rutile-type CuF2 (P42/mnm), biaxially strained by -2.4% in the (001) plane by DFT (PBEsol) → net moment 0.33 μB/atom
C14 Fe2Ti, biaxially strained by -2% in the (11-20) plane by DFT (PBEsol) → strain normal to the (11-20) plane 1.996 %
C6Si5Sn (Cm) by SevenNet-l3i5 (machine-learned potential) → volume 11.3 Å³/atom
CGe3Si2Ta2 (Cmm2), under 8 GPa by DFT (PBE) → density of states within about 0.4 eV of the Fermi level 0.398 states/eV per atom
NbO4Sn (Cmmm), under 6 GPa by DFT (PBEsol) → lattice constant a 6.728 Å, lattice constant b 6.838 Å, lattice constant c 3.070 Å, density 6.482 g/cm³, mean distance to the nearest neighbour 2.014 Å, shortest distance from Nb to its first shell of neighbours 1.979 Å
SSe2Sn5Te2 (Cm) by DFT (PBE) (remark: doubtful: it includes the strain energy of another functional's geometry) → energy of formation -0.33 eV/atom
perovskite KO3Ta, -4.5% strain along the [111] axis, no transverse cell relaxation by rVV10 → calculated smallest direct gap 2.659 eV; vs experiment: unstrained KO3Ta (Pm-3m): smallest direct gap 4.35 eV (single crystal, spectroscopic ellipsometry)
HfTiN (Cmmm), -1% uniaxial strain along [100] by optB88-vdW → density of states within about 0.2 eV of the Fermi level 0.459 states/eV per atom, energy relative to the unstrained cell 1.414 meV/atom, uniaxial stress, positive in tension -3.261 GPa